Calculated properties

Calculations on copper(I) tetracyanoborate (CuBC$_{4}$N$_{4}$) [No. 215] (biaxially strained by -0.8% in the (001) plane) with r²SCAN+D4 (remark: without LO-TO splitting) yield a highest optical phonon frequency at Γ of 2321 1/cm.
With r2SCAN, we obtain for BaO$_{3}$ [No. 41] a formation energy from the elements of -1.47 eV atom⁻¹.
With MACE-MPA-0 (machine-learned potential), we obtain for beta-zirconium monosilicide [No. 63] a volume of 17.6 Å³/atom. In the lab, it shows a volume of 17.49 Å³/atom (diffraction).
Calculations on Sr$_{2}$Zn$_{3}$Al$_{4}$Si [No. 115] with PBEsol yield a lowest optical phonon frequency at Γ (imaginary shown as negative) of -55.41 1/cm.
Calculations on In3AlP3As [Amm2] with WC yield a calculated bandgap of 0.83 eV.
With LDA, we obtain for Rb$_{2}$NaInCl$_{4}$ [No. 10] (fixed Rb$_{2}$NaInBr$_{4}$ cell) a calculated minimum direct band gap of 3.217 eV.
With PBEsol, we obtain for LiLaTe$_{2}$ [No. 164] a formation energy from the elements of -1.32 eV atom⁻¹.
Calculations on Ag$_{2}$CdGeS$_{2}$Te$_{2}$ [No. 5] with r²SCAN+D3(BJ) (remark: doubtful: it includes the strain energy of another functional's geometry) yield a formation energy from the elements of -0.31 eV atom⁻¹.
With PBEsol, we obtain for BaMgS$_{2}$O$_{8}$ [No. 148] (biaxially strained by +2.4% in the (10$\bar{1}$0) plane) a volume of 13.0 Å³/atom.
With rVV10, we obtain for CdGe$_{2}$SeTe$_{2}$ [No. 156] (remark: doubtful: the gap is so narrow that the bands may be inverted) an orientationally averaged effective hole mass (harmonic average) of 0.341 m_0.
Calculations on TlInMo2O8 [P-3m1] with SevenNet-0 (machine-learned potential) yield a lowest optical phonon frequency at Γ (imaginary shown as negative) of -43.33 1/cm.
With r²SCAN+D3(BJ)-ATM, we obtain for ZnCdGeSe$_{4}$ [No. 82] an electron effective mass m* of 0.20 m_0.
Calculations on CaSnN2 [I-42d] with B1WC yield a calculated minimum direct band gap of 2.380 eV. As measured, CaSnN2 (R-3m) has a band gap of 2.3 eV (UV-vis diffuse reflectance).
With HSE06, we obtain for BaSr2AlO [P4/mmm] a formation energy from the elements of -1.12 eV atom⁻¹.
Calculations on SiN$_{2}$ [No. 205] with r2SCAN (remark: without LO-TO splitting) yield a highest optical phonon frequency at Γ of 1021 1/cm.
With HSE06, we obtain for ZrNbAl$_{4}$ [No. 216] (biaxially strained by +1% in the (001) plane) a calculated bandgap of 0.00 eV.
Calculations on In$_{2}$Ga$_{2}$PSb$_{3}$ [No. 156] (+1.6% strain along the [0001] axis, no transverse cell relaxation) with r2SCAN (remark: without LO-TO splitting) yield a highest optical phonon frequency at Γ of 304 1/cm.
With HISS+SOC, we obtain for Mg$_{2}$ScPd$_{2}$ [No. 12] (uniaxial [001] strain of -0.8%) (remark: doubtful: it relaxed to a cell whose proportions differ from the given one's by over 8%) an electronic density of states near the Fermi level (within about 0.2 eV) of 0.330 states/eV per atom, a strain energy E$_{s}$ of 0.332 meV per atom and a σ (uniaxial, tension positive) of -0.617 GPa.
With r²SCAN+SOC, we obtain for InB2AsSb2 [P3m1] an electronic density of states near the Fermi level (within about 0.2 eV) of 0.254 states/eV per atom.
With rVV10, we obtain for Ni3Se4O2 [R3] a mass per unit volume of 5.545 g/cm³, a ⟨d$_{NN}$⟩ of 2.087 angstrom, a unit cell dimension a of 6.284 angstrom, a unit-cell edge length c of 13.76 angstrom, a mean bond length at the O site for 3-fold coordination of 1.836 angstrom and a mean bond length at the Se site for 3-fold coordination of 2.493 angstrom.
With SevenNet-l3i5 (machine-learned potential), we obtain for TaTiRu10 [Imm2] a shear modulus (VRH average) of 47.05 GPa, a VRH-averaged elastic modulus E of 133.8 GPa, a highest zone-center phonon frequency of the computed cell of 234.8 1/cm, an enthalpy of mixing ΔH$_{mix}$ from the P$\bar{6}$2m end members TaRu$_{5}$ and TiRu$_{5}$ of 9.499 meV per atom, a VRH Poisson's ratio of 0.422 and a polycrystalline longitudinal sound velocity of 5.408 km/s.
With PET-OMat-S (machine-learned potential), we obtain for CsRb2KH4 [P4/mmm] (-3% biaxial strain in the (001) plane) a strain energy E$_{s}$ of 4.781 meV per atom and an average in-plane normal stress (+ tensile, − compressive) of -0.972 GPa.
Calculations on Hf$_{2}$SSe$_{2}$Te [No. 156] with HSE06 yield a calculated bandgap of 0.00 eV.
With HSE06, we obtain for MgZnSi$_{2}$Sb$_{4}$ [No. 82] a formation energy from the elements of -0.07 eV atom⁻¹.
Calculations on ordered YAs$_{0.75}$Sb$_{0.25}$ [No. 65] (fixed Sc$_{4}$As$_{3}$Sb cell) with PBEsol yield an electronic density of states near the Fermi level (within about 0.2 eV) of 0.135 states/eV per atom.
Calculations on Ti$_{3}$FeRh$_{2}$ [No. 123] with HSE06 yield a volume of 14.0 Å³/atom.
With LDA+U, we obtain for GdGa3O6 [R3] (-1.2% uniaxial strain along [0001]) a net magnetic moment μ of 0.70 μB per atom.
With PBEsol, we obtain for Hf$_{3}$NbCN$_{3}$ [No. 71] a bulk resistivity at room temperature of 17.9 μΩ·cm.
Calculations on Cd4HgZnTe6 [P3m1] with TASK yield a calculated bandgap of 1.13 eV.
With rVV10, we obtain for ordered Si$_{0.5}$Ge$_{0.3}$Sn$_{0.2}$ [No. 160] (pressurized to 1 GPa) a volume of 24.5 Å³/atom.
With r2SCAN, we obtain for AlBiS$_{2}$ [No. 13] a formation energy from the elements of -0.89 eV atom⁻¹.
Calculations on Ti$_{6}$In$_{2}$P [No. 189] with PBEsol (remark: without LO-TO splitting) yield a highest optical phonon frequency at Γ of 457 1/cm.